First-principles data

With SevenNet-l3i5 (machine-learned potential), we obtain for Y2AsPS8 (No. 119) an elastic constant C44 of 14.40 GPa, a Poisson's ratio (Voigt–Reuss–Hill average) of 0.338, a longitudinal sound velocity vl (polycrystalline) of 4.208 km s⁻¹, a vt (polycrystal) of 2.080 km s⁻¹ and a θD from elastic constants of 236.1 K.
Calculations on lead ruthenium oxide (PbRuO4) (No. 113) (-3% equibiaxial strain in (100), other strain components zero) with PBEsol yield an average distance from each atom to its closest neighbor of 1.954 Å, a distance from ruthenium to the closest atom in its first coordination shell of 1.915 Å and a maximum first-shell bond length around ruthenium of 1.965 Å.
Calculations on WN (Fm-3m) with PW91 yield a V/N of 10.3 Å3/atom. When WN (P-6m2) is measured, the volume is 10.23 Å³/atom (diffraction).
With PBE, we obtain for titanium niobium oxide (TiNbO4) (No. 119) a net spin moment of 0.10 μB per atom.
Calculations on Ti (Fm-3m) with EAM (force field) yield an arithmetic mean of the Voigt and Reuss shear moduli of 34.02 GPa, a Young's modulus (Voigt–Reuss–Hill average) of 91.53 GPa, an elastic constant C11 of 119.9 GPa, an elastic constant C12 of 87.81 GPa, an elastic constant C44 of 55.98 GPa and a Poisson's ratio (Voigt–Reuss–Hill average) of 0.345. In experiments on Ti (P63/mmc), the shear modulus is 44.8 GPa (99.0% Ti), the Young's modulus is 120 GPa (typical value) and the Poisson's ratio is 0.34 (>99% purity).
With rev-vdW-DF2, we obtain for tungsten bismuth iodide (WBiI) (No. 187) (under 1 GPa) a V/N of 24.9 Å3/atom.
Calculations on the Sc-Fe-In-Al compound Sc4Fe2InAl (No. 47) with PBE yield a V/N of 18.1 Å3/atom.
Calculations on gallium aluminum antimonide (Ga3Al2Sb5) (No. 160) (under uniaxial strain of +1.5% in the [11-20] direction) with r2SCAN yield a computed bandgap of 0.32 eV. Experiment gives Al0.4Ga0.6Sb (alloy, F-43m) a band gap of 1.16 eV (300 K, cast ingot, p-type 8.6e17 to 2.8e18 cm-3, optical).
Calculations on dicopper sulfide (Cu2S) (No. 96) (under uniaxial strain of +1% in the [110] direction) with r2SCAN yield a lowest optical phonon frequency at Γ (imaginary shown as negative) of 51.92 cm-1.
With r2SCAN, we obtain for VNbAs2Cl2 (No. 10) a density of states N(E) averaged over approximately EF ± 0.4 eV of 0.336 states/eV per atom and a largest on-site spin moment of 1.888 Bohr magnetons.
With PBEsol, we obtain for niobium zirconium vanadium silicide (NbZrV2Si4) (No. 25) a V/N of 14.8 Å3/atom.
Calculations on Ti3SiO8 (No. 65) (+3.6% [010]/[100] shear strain) with SevenNet-l3i5+D3(BJ) (machine-learned potential) yield an E(ε) − E(0) of 1.977 meV/atom and a shear stress τ of 1.813 GPa.
With EAM (force field), we obtain for hcp Ag (P63/mmc) (-1.5% biaxial strain in the (0001) plane) an E(ε) − E(0) of 5.043 meV/atom and an average in-plane normal stress (+ tensile, − compressive) of -3.280 GPa.
With GLLB-SC, we obtain for lead calcium hafnium oxide (PbCaHf2O6) (No. 123) (under 3 GPa) a computed bandgap of 5.71 eV.
Calculations on ZrSi2O6 (No. 21) with PBE0@PBE yield a computed Eg^dir of 7.769 eV.
Calculations on ScNi2 (Fd-3m) with PBE yield a density of states N(E) averaged over approximately EF ± 0.2 eV of 0.776 states/eV per atom.
With PBE+D3(BJ), we obtain for BiSbSeTe2 (No. 8) (ε_biax = -1.5% in the (001) plane) a V/N of 30.6 Å3/atom.
Calculations on Ga2PAs (No. 160) with HSE06 yield a computed bandgap of 1.61 eV. When GaP0.5As0.5 (alloy, F-43m) is measured, the band gap is 2.05 eV.
Calculations on GaMn (Pm-3m) with PBE (remark: not the ground state) yield a ρ of 7.279 g/cm³, an average distance from each atom to its closest neighbor of 2.643 Å, a lattice parameter along the a axis of 3.052 Å and a Ga-site bond length averaged over the 12 nearest neighbours of 2.780 Å.
With PBEsol, we obtain for MgCd3S2Se2 (No. 38) (ε_biax = -1.2% in the (010) plane) an electron band mass of 0.12 m0.
Calculations on Ge5Si (No. 44) with RPBE yield a lowest optical phonon frequency at Γ (imaginary shown as negative) of 77.38 cm-1.
Calculations on delta-MoN (P63mc) with PBEsol yield a lattice parameter along the a axis of 5.682 Å, a lattice parameter c of 5.631 Å, a ρ of 9.280 g/cm³, an average distance from each atom to its closest neighbor of 2.134 Å, a distance from nitrogen to the closest atom in its first coordination shell of 2.121 Å and a maximum first-shell bond length around nitrogen of 2.202 Å. In experiments on it, a = 5.725, c = 5.608 Å (hexagonal, N superlattice). In experiments on MoN (phase not stated), the density is 9180 kg/m³.
Calculations on strontium hafnium titanium oxide (Sr3Hf2TiO9) (No. 164) with PBEsol (remark: doubtful) yield a mh* (harmonic average over directions) of 1.185 m0.
Calculations on zinc metasilicate (ZnSiO3) (No. 44) (input geometry with Cm symmetry) with PBEsol yield a lowest optical phonon frequency at Γ (imaginary shown as negative) of 106.3 cm-1, a direction-averaged optical dielectric constant of 4.113 and a long-wavelength index of refraction (isotropic average) of 2.028. In experiments on ZnSiO3 (amorphous), the refractive index is 1.65 (at 589 nm).
With PET-MAD-S 1.6 (machine-learned potential), we obtain for CsZnF3 (Pm-3m) a longitudinal sound velocity vl (polycrystalline) of 4.663 km s⁻¹, a vt (polycrystal) of 2.501 km s⁻¹ and a θD from elastic constants of 337.5 K.
Calculations on hafnium zirconate (HfZrO4) (No. 115) (ε = +3% along [001], all other strain components zero) with HSE06@PBE yield a computed Eg^dir of 6.394 eV.
Calculations on lanthanum cerium bromide (LaCeBr6) (No. 174) (under uniaxial strain of +3% in the [0001] direction) with MACE-MPA-0 (machine-learned potential) yield an E(ε) − E(0) of 2.222 meV/atom and a longitudinal stress in uniaxial tension (+) or compression (−) of 0.759 GPa.
With PET-MAD-S 1.6 (machine-learned potential), we obtain for SnBe4SSe4 (No. 44) (remark: without LO-TO splitting) a highest phonon wavenumber at q = 0 (without LO–TO splitting) of 590 cm-1.
With PET-OMat-S (machine-learned potential), we obtain for tantalum niobium molybdenum phosphide (TaNbMo2P4) (No. 44) a formation enthalpy of -0.79 eV atom⁻¹.
Calculations on B2 ruthenium monoaluminide (+3% equibiaxial strain in (001), other strain components zero) with PBEsol yield an average distance from each atom to its closest neighbor of 2.629 Å, a distance from ruthenium to the closest atom in its first coordination shell of 2.629 Å and a maximum first-shell bond length around ruthenium of 2.629 Å.
Calculations on divanadium pentoxide (V2O5) (No. 8) with r2SCAN (remark: doubtful) yield a mh* (harmonic average over directions) of 1.657 m0.
Calculations on GaAlO3 (R3c) (+1% biaxial strain in the (0001) plane) with PW91 yield an electron band mass of 0.34 m0.